rock salt lithium bromide (Fm-3m, No. 225) by B3LYP -> formation energy per atom -1.75 eV atom⁻¹; vs experiment: formation enthalpy = -350.2 kJ/mol, or -1.815 eV/atom (298 K)
CsLiSO4 (Pnma) by vdW-DF3-opt2 -> formation energy per atom -2.02 eV atom⁻¹
half-Heusler TiCoSn by LDA -> formation energy per atom -0.40 eV atom⁻¹
zinc cobaltite (Fd-3m, No. 227) by r²SCANh -> formation energy per atom -1.57 eV atom⁻¹
Tl4Ta2S11 (P-1) by BEEF-vdW -> formation energy per atom -0.61 eV atom⁻¹
beta-magnesium molybdate by BEEF-vdW -> formation energy per atom -2.36 eV atom⁻¹; vs experiment: formation enthalpy = -1400.1 kJ/mol (298 K)
rhombohedral LaAlO3 (R-3c) by optB86b-vdW -> formation energy per atom -3.55 eV atom⁻¹; vs experiment: formation enthalpy = -3588 kJ/mol for La2Al2O6 (298 K)
T′-phase neodymium cuprate by HSE06+D3 -> formation energy per atom -2.74 eV atom⁻¹
NiAs-type PtSn (P63/mmc) by BLYP -> formation energy per atom -0.50 eV atom⁻¹; vs experiment: formation enthalpy = -117 kJ/mol (NiAs type, 298 K)
θ-CuAl2 (I4/mcm) by SCAN -> formation energy per atom -0.26 eV atom⁻¹; vs experiment: formation enthalpy = -9.75 kcal/mol (298 K)
CsErZnTe3 (Cmcm, No. 63) by rev-vdW-DF2 -> formation energy per atom -1.10 eV atom⁻¹
Heusler Co2FeGe (Fm-3m) by PET-OMATPES (a learned potential that was trained on r²SCAN), at its own relaxed structure and not DFT's -> formation energy per atom -0.23 eV atom⁻¹; vs experiment: formation enthalpy = -0.12 eV per atom (give or take 0.022, at 298 K, by direct synthesis calorimetry)
Dy4GaSbS9 (Aea2, No. 41) by GGA-PBE -> formation energy per atom -1.56 eV atom⁻¹
pyrite-type nickel diselenide (Pa-3, No. 205) by r²SCANh -> formation energy per atom -0.48 eV atom⁻¹; vs experiment: formation enthalpy = -0.376 eV per atom (give or take 0.044, at 298 K)
samarium scandate (Pnma, No. 62) by optB86b-vdW -> formation energy per atom -3.73 eV atom⁻¹
orthorhombic dicalcium germanide by BEEF-vdW -> formation energy per atom -0.61 eV atom⁻¹
LiSAF (LiSAF) by vdW-DF2 -> formation energy per atom -3.91 eV atom⁻¹
perovskite potassium cobalt fluoride by revPBE+D3 -> formation energy per atom -2.16 eV atom⁻¹
scheelite-type zirconium germanate by r²SCAN+D3 -> formation energy per atom -2.84 eV atom⁻¹
WCl4 (C2/m), on the r2SCAN+rVV10 structure by RPA -> formation energy per atom -0.93 eV atom⁻¹; vs experiment: formation enthalpy = -106 kcal/mol, or -0.919 eV/atom (298 K)
La3S4 (I-43d, No. 220) by vdW-DF2 -> formation energy per atom -2.33 eV atom⁻¹; vs experiment: formation enthalpy = -401 kcal/mol, or -2.48 eV/atom (298 K)
BaY2ZnO5 (Pnma, No. 62) by HSE06+D3 -> formation energy per atom -3.12 eV atom⁻¹
Bi4O3(BO3)2 (P21/c, No. 14) by PBE+D3 -> formation energy per atom -1.71 eV atom⁻¹
sulvanite Cu3VS4 (P-43m) by revPBE+D3 -> formation energy per atom -0.47 eV atom⁻¹